DFT results

We ran optB86b-vdW on SnSe2O6 (Pa-3) and found that its computed electronic band gap is 2.6 eV.

When ScAlN2 (P4/mmm) (-0.8% biaxial strain in the (110) plane) is calculated with GW (G0W0 from PBEsol), the computed electronic band gap is 1.8 eV.

We ran GW (G0W0 from PBE) on t-zirconium oxide (ε_biax = +3% in the (110) plane) and found that its computed electronic band gap is 5.4 eV. Measurements on unstrained ZrO2 (tetragonal, P42/nmc) find a band gap of 5.8 eV.

We ran GW (G0W0 from PBE) on Al2PAs (R3m) (at 4 GPa) and found that its computed electronic band gap is 2.0 eV.

When magnesium silicon nitride (R3m) (ε_biax = +3% in the (0001) plane) is calculated with GW (G0W0 from PBE), the computed electronic band gap is 2.6 eV. Experiment gives unstrained MgSiN2 (wurtzite-type superstructure, orthorhombic, Pna21) a band gap of 5.6 eV (powder, X-ray absorption and emission spectroscopy).

We ran PBE+D3 on ordered In0.5Ga0.5Sb0.75P0.25 (R3m) (ε_biax = +1% in the (0001) plane) and found that its computed electronic band gap is 0.0 eV.

We ran HSE06 on ordered Zr0.5Ti0.5S2 (P-3m1) (ε_biax = -2.4% in the (0001) plane) (remark: doubtful: the step to a band edge, which was taken from another method's bands, may not hold here) and found that its computed electronic band gap is 0.6 eV.

When ordered ScIn0.5Ga0.5O3 (R3) is calculated with HSE06+D3(BJ)-ATM, the computed electronic band gap is 5.4 eV.